Computed values

| compound | symmetry | system | functional | remark | result | lab value |
|---|---|---|---|---|---|---|
| cotunnite-type CaH2 | Pnma | (100) surface, 8.9 Å film | HSE06@PBE | - | theoretical direct band gap 4.580 eV | - |
| H-LaBO3(010) surface | - | 5.1 Å slab | PBE+D4 | doubtful: it includes the strain energy of another functional's geometry | specific surface energy 1.2 J/m^2 | - |
| orthorhombic ordered Hf0.5Ti0.5Ge(010) surface | #38 | 5.7 Å slab | r2SCAN+rVV10 | - | theoretical energy band gap 0.0 eV | - |
| monoclinic ordered Sn0.5Ge0.5Se0.5Te0.5 | #6 | freestanding sheet, 2-layer slab | LDA | doubtful | valence band maximum below the vacuum level 5.0 eV | - |
| trigonal MgSiN2(11-20) surface | #156 | 10.8 Å slab | GGA-PBEsol | - | electron affinity χ 2.9 eV | - |
| AuGaSeTe | R3m | (11-20) surface, 8.6 Å film | GGA-PBEsol | - | electron affinity χ 4.3 eV | - |
| orthorhombic ordered ZnSe0.4Te0.6 | #22 | - | GGA-PBE | - | cell parameter a 6.014 Å; lattice constant b 6.014 Å; unit-cell parameter c 29.94 Å | - |
| orthorhombic ordered Sn0.5Si0.5O2 | #65 | - | GGA-PBEsol | - | cell volume per atom 10 Å^3/atom | - |
| PtNiGe2 | - | (010) film, about 11 Å thick (on the ordered crystal's own axes) | GGA-PBE | - | cell parameter a 3.649 Å; lattice constant b 6.063 Å; average nearest-neighbor distance 2.448 Å; vertical distance between the top and bottom atoms 10.33 Å | - |
| CdZnO2 | R3m | (11-20) surface, 6.9 Å film | GGA-PBE | - | electron affinity χ 4.8 eV | - |
| β-GaS | P63/mmc | sheet, 4 layers | PBE0@PBE | - | theoretical energy band gap 3.1 eV | GaS (2H hexagonal, P63/mmc): band gap = 2.7 eV (few layers, 5 layers, spectroscopic imaging ellipsometry) |
| Cs6KRbBr4I4 | C2/m | - | SevenNet-0+D3(BJ) (machine-learned potential) | doubtful: it relaxed to a cell whose proportions differ from the given one's by over 8% | bulk elastic modulus 16 GPa | - |
| monoclinic Li4Nb3Mn3Te2O16 | #8 | neutral vacant Li site (site 1 of 4), 28-site supercell, all Δμ = 0 relative to the elemental phases | r2SCAN+rVV10 | not the ground state; doubtful: it includes the strain energy of another functional's geometry | defect formation enthalpy ΔHf 2.4 eV | - |
| orthorhombic TiSiO4(010) surface | #65 | 9.5 Å slab | GGA-PBEsol | - | average nearest-neighbor distance 1.826 Å; slab thickness between the outermost nuclei 8.660 Å; minimum nearest-neighbour distance 1.720 Å | - |
| TiO2(B) | #12 | (001) slab, 6.3 Å slab | GGA-PBE | - | valence band maximum below the vacuum level 6.9 eV | TiO2 (P42/mnm): ionisation energy = 7.57 eV (single crystal, (001) face, UPS work function plus XPS valence-band edge) |
| tetragonal MgGa2GeN4 | #82 | neutral vacant Mg site, periodic cell with 32 atoms | GGA-PBEsol | - | theoretical largest energy gap near the Fermi level 0.998 eV; theoretical HOMO-LUMO gap 0.168 eV | - |
| hexagonal iron phosphide (Fe2P) | #189 | - | optB88-vdW | - | highest spin magnetic moment among all atomic sites 2.054 μB | ordered moment = 1.7 μB (single crystal, for Fe, 77 K, polarized neutron diffraction at liquid-nitrogen temperature) |
| triclinic aluminum antimonide (AlSb) | #1 | neutral Al-on-Sb antisite (site 1 of 5), periodic cell with 30 atoms | GGA-PBEsol | - | electronic density of states near the Fermi level (within about 0.4 eV) 0.467 states/eV per atom | - |
| BeZrB | P-6m2 | (11-20) surface, 5.1 Å film | PET-MAD-S 1.6 (machine-learned potential) | - | specific surface energy 3.0 J/m^2 | - |
| hexagonal potassium phosphide (K3P) | #194 | (0001) slab, 5.1 Å slab | PET-OMat-S (machine-learned potential) | - | specific surface energy 0.2 J/m^2 | - |
| zinc-blende InSb(110) surface | - | 18.8 Å slab | PBE+D3(BJ) | - | electron affinity χ 4.2 eV | electron affinity = 4.59 eV (single crystal, (110) face, photoelectric threshold minus gap) |
| monoclinic ordered Mg5Al0.5In1.5 | #8 | - | GGA-PBE | - | ρ_calc 3.180 g/cm3; average nearest-neighbor distance 2.943 Å; cell parameter a 15.73 Å; lattice constant b 6.195 Å; unit-cell parameter c 7.384 Å; conventional-cell β 116.9 ° | - |
| rhombohedral gallium aluminum oxide (GaAlO3) | #155 | neutral vacant Ga site, 40-site supercell, all Δμ = 0 relative to the elemental phases | r²SCAN | - | defect formation enthalpy ΔHf 9.4 eV | - |
| hexagonal ordered W0.5Mo0.5Se2 | #187 | Bi replacing Mo, (0001)-oriented, in-plane biaxial strain of +2.4%, 1 of 4 sites doped | PET-OMat-S+D3(BJ) (machine-learned potential) | - | energy of substitution 4.4 eV | - |
| monoclinic strontium zinc nitride (SrZn2N2) | #10 | (110) slab, 5.1 Å slab | r2SCAN+D3(BJ) | - | vacuum work function 2.8 eV | - |
| trigonal ordered Ga0.5Al0.5As | #156 | neutral vacant As site (next to 1 Al and 3 Ga), biaxially strained by +2.4% in the (0001) plane, supercell of 32 atoms, pure-element chemical potentials | AM05 | doubtful: it includes the strain energy of another functional's geometry | defect formation enthalpy ΔHf 3.3 eV | - |
| orthorhombic tungsten titanium silicide (WTiSi2) | #25 | neutral vacant Si site (next to 6 Si, 2 Ti and 4 W), 32-site supercell, all Δμ = 0 relative to the elemental phases | GGA-PBEsol | - | defect formation enthalpy ΔHf 2.8 eV | - |
| cuprite (Cu2O) | - | F replacing O, substitution level 1/8 | GGA-PBEsol | - | cell parameter a 4.274 Å; average distance from the dopant site to its 4 nearest neighbors 1.997 Å; change in average atomic volume 3.012 % | - |
| MgZn3O4 | Pmm2 | N substituting for O (next to 2 Mg and 2 Zn), 25% N | GGA-PBEsol | - | cell parameter a 3.162 Å; lattice constant b 6.420 Å; unit-cell parameter c 4.716 Å; average distance from the dopant site to its 4 nearest neighbors 1.993 Å; change in average atomic volume 1.034 % | - |
| AlB2-type TiB2 | - | Sc replacing Ti, substitution level 1/8 | r2SCAN+D3(BJ)-ATM | - | energy of substitution 0.7 eV | - |
| wurtzite ZnS | P63mc | (10-10) surface, 13.1 Å film | HSE06@PBE | - | theoretical direct band gap 3.487 eV | bulk ZnS (2H, P63mc): band gap = 3.91 eV (2 K, gap at Gamma) |
| InBAl2Sb2P2 | Pmm2 | - | GGA-PBEsol | - | average nearest-neighbor distance for phosphorus atoms 2.305 Å | - |